First-principles data

Crystal & Space group & System & Method & Remark & Calculated band gap [eV] & observed \\
\hline
rock-salt RbH & - & - & HSE06@PBE & - & 3.87 & band gap = 4.91 eV (powder, optical transmission) \\
wurtzite BN & - & (11-20) facet, 5.1 Å thin film & revPBE & - & 3.98 & bulk BN (phase not stated): band gap = 6.0 eV (indirect) \\
HgZnCl4 & - & sheet & HSE03 & - & 3.53 & - \\
Ge2CO2 & I-4m2 & - & PBE+D3(BJ) & - & 1.47 & - \\
LaCoSi & P4/nmm & (100) facet, 4.0 Å thin film & optB86b-vdW & doubtful: the gap is so narrow that the bands may be crossed or inverted & 0.07 & - \\
tetragonal SrSnO3 & I4/mcm & - & PBE0@PBE & - & 3.75 & SrSnO3 (orthorhombic, Pnma): optical gap = 3.88 eV (powder, UV-Vis reflectance) \\
LaZn3Pb2 & P6/mmm & - & r2SCAN meta-GGA & - & 0.00 & - \\
BaPbTi2O6 & Pmm2 & - & HSE06 hybrid DFT & - & 3.55 & - \\
zircon-type YPO4 & - & - & DFT (PBEsol) & - & 5.96 & optical gap = 8.55 eV (powder, 7 K, exciton peak in VUV luminescence excitation spectrum) \\
AlH3 & Pnnm & - & DFT (PBEsol) & - & 3.00 & AlH3 (R-3c): optical gap = 3.72 eV (powder, UV-vis diffuse reflectance absorption edge) \\
Ga2PAs & P3m1 & - & HSE06 hybrid DFT & - & 1.53 & GaP0.5As0.5 (alloy, F-43m): band gap = 2.05 eV \\
BPC2 & P222_1 & (110) facet, 5.7 Å thin film & DFT (PBEsol) & - & 0.20 & - \\